compound	space group	experiment	method	mean atomic volume [Å³ per atom]
CH4N2O	P4/nmm	-	DFT-LDA	7.9
NaO8P3	C2/m	-	CHGNet 0.3.0 (machine-learned potential)	11.4
C18H16Cl2N4Pd	P-1	volume = 10.46 Å³/atom (100 K, diffraction)	PET-OMat-S+D3(BJ) (machine-learned potential)	10.5
Ag3AsS4	Pmn21	volume = 22.33 Å³/atom (diffraction)	r2SCAN meta-GGA	22.5